Simulation summary

According to r2SCAN meta-GGA, YNiRu$_{2}$C [P4/mmm] has a volume of 13.6 Å³/atom.
At the r²SCAN+U level, CrPaSb$_{2}$O$_{8}$ [Cmmm] shows a volume of 13.1 Å³/atom.
At the r2SCAN meta-GGA level, TiOs3Be8 [P3m1] shows a volume of 9.7 Å³/atom.
According to r²SCAN+rVV10, InHf4S8 [R-3m] has a volume of 25.4 Å³/atom.
At the r2SCAN meta-GGA level, γ-Na$_{2}$MoO$_{4}$ shows a volume of 14.9 Å³/atom. In experiments on Na2MoO4 (Fd-3m), the volume is 13.50 Å³/atom (298 K, diffraction).
At the r2SCAN meta-GGA level, CdV2O6 [Pbcn] shows a volume of 11.1 Å³/atom. Measurements on CdV2O6 (C2/m) find a volume of 12.01 Å³/atom (diffraction).
At the r²SCAN+rVV10 level, FeTiTe$_{3}$ [P2$_{1}$/m] shows a volume of 27.1 Å³/atom.
According to r2SCAN meta-GGA, Ag2ZnAl3 [P4/mmm] has a volume of 16.2 Å³/atom.
At the r2SCAN meta-GGA level, Mg$_{2}$FeRuGe$_{2}$ [Ibam] shows a volume of 16.7 Å³/atom.
At the r2SCAN meta-GGA level, Ca$_{2}$Ag$_{3}$ [Cmce] shows a volume of 24.5 Å³/atom.
At the r2SCAN meta-GGA level, Co$_{2}$N [Cmmm] shows a volume of 9.3 Å³/atom. Experimentally, Co2N (Pnnm) has a volume of 9.52 Å³/atom (diffraction).
At the r2SCAN meta-GGA level, ScRhO3 [Pnma] shows a volume of 10.4 Å³/atom.
At the r2SCAN meta-GGA level, CoMn5S8 [F-43m] shows a volume of 18.0 Å³/atom.
According to r2SCAN meta-GGA, LaCuP [P-6m2] has a volume of 20.1 Å³/atom.
According to r2SCAN meta-GGA, SrBiO(BO3) [P21/c] has a volume of 14.4 Å³/atom.
At the r²SCAN+rVV10 level, Cs$_{2}$AgPuBr$_{6}$ [Fm-3m] shows a volume of 35.9 Å³/atom.
According to r²SCAN+rVV10, Sr$_{2}$Se$_{3}$ [C2/c] has a volume of 28.2 Å³/atom.
According to r2SCAN meta-GGA, HfZrS3 [C2/m] has a volume of 20.2 Å³/atom.
According to r2SCAN meta-GGA, ScCo$_{2}$Si$_{2}$ [I4/mmm] has a volume of 13.4 Å³/atom.
According to r2SCAN meta-GGA, Gd$_{3}$YC$_{2}$Te$_{2}$ [P3m1] has a volume of 23.0 Å³/atom.
At the r2SCAN meta-GGA level, Ba3LaAu4 [Pm] shows a volume of 31.7 Å³/atom.
At the r²SCAN+rVV10 level, C8H14O4 [P21/c] shows a volume of 8.7 Å³/atom.
According to r²SCAN+U, BaEu$_{2}$Mn$_{2}$O$_{7}$ [Cmcm] has a volume of 12.7 Å³/atom.
At the r2SCAN meta-GGA level, LuNiGe [Pnma] shows a volume of 16.6 Å³/atom.
At the r²SCAN+rVV10 level, Li2Sr3Mg2Bi4 [P-3m1] shows a volume of 30.3 Å³/atom.
At the r2SCAN meta-GGA level, SrY$_{3}$(BO$_{3}$)$_{4}$ [R32] shows a volume of 12.9 Å³/atom.
According to r²SCAN+U, CsBa$_{2}$PuO$_{6}$ [P2$_{1}$/c] has a volume of 19.6 Å³/atom.
According to r2SCAN meta-GGA, Co$_{3}$VSe$_{4}$ [R3m] has a volume of 20.9 Å³/atom.
At the r2SCAN meta-GGA level, AgZnAsO4 [I-4] shows a volume of 14.6 Å³/atom.
At the r²SCAN+U+rVV10 level, Mn$_{3}$In$_{2}$Cl$_{8}$ [C2/m] shows a volume of 27.3 Å³/atom.
At the r²SCAN+U level, KNpF$_{4}$ [Cmmm] shows a volume of 16.9 Å³/atom.
At the r2SCAN meta-GGA level, Sc$_{3}$TiN$_{4}$ [Cmmm] shows a volume of 10.8 Å³/atom.